antifluorite disodium oxide, -2% uniaxial strain along [001]; optB88-vdW; mean atomic volume 13.9 Å³/atom [measured: unstrained Na2O (Fm-3m): volume = 14.25 Å³/atom (diffraction)]
NaNCO (R3m); LAK; mean atomic volume 13.3 Å³/atom [measured: volume = 13.93 Å³/atom (diffraction)]
Na2Te (Fm-3m); r²SCAN; mean atomic volume 32.2 Å³/atom [measured: volume = 32.60 Å³/atom (diffraction)]
CuAu-ordered Ga0.5Al0.5N (P-4m2), +0.5% biaxial strain in the (001) plane; PET-MAD-S 1.6 (machine-learned potential); mean atomic volume 11.0 Å³/atom
fluorite-type cobalt disilicide (Fm-3m), at 10 GPa; GGA-PBE; mean atomic volume 12.2 Å³/atom [measured: CoSi2 (Fm-3m) at ambient pressure: volume = 12.87 Å³/atom (diffraction)]
CaPd2Si2 (I4/mmm); r²SCAN; mean atomic volume 17.4 Å³/atom
gray tin (tin), +1.5% biaxial strain in the (110) plane; GFN1-xTB (tight binding); mean atomic volume 35.0 Å³/atom [measured: unstrained Sn (Fd-3m): volume = 34.19 Å³/atom (diffraction)]
cubic rubidium selenide, -0.75% biaxial strain in the (001) plane; revTPSS; mean atomic volume 43.9 Å³/atom [measured: unstrained Rb2Se (Fm-3m): volume = 42.97 Å³/atom (diffraction)]
LaGa2 (P6/mmm); MACE-MPA-0 (machine-learned potential); mean atomic volume 24.2 Å³/atom [measured: volume = 23.72 Å³/atom (293 K, diffraction)]
ordered AlP0.5As0.5 (P-4m2), +3% biaxial strain in the (001) plane; RPBE; mean atomic volume 23.3 Å³/atom
ordered W0.5Mo0.5 (P4/nmm); GGA-PBEsol; mean atomic volume 15.5 Å³/atom
HP3-silicon disulfide, -3% biaxial strain in the (001) plane; r²SCAN; mean atomic volume 21.7 Å³/atom [measured: unstrained SiS2 (I-42d): volume = 21.34 Å³/atom (diffraction)]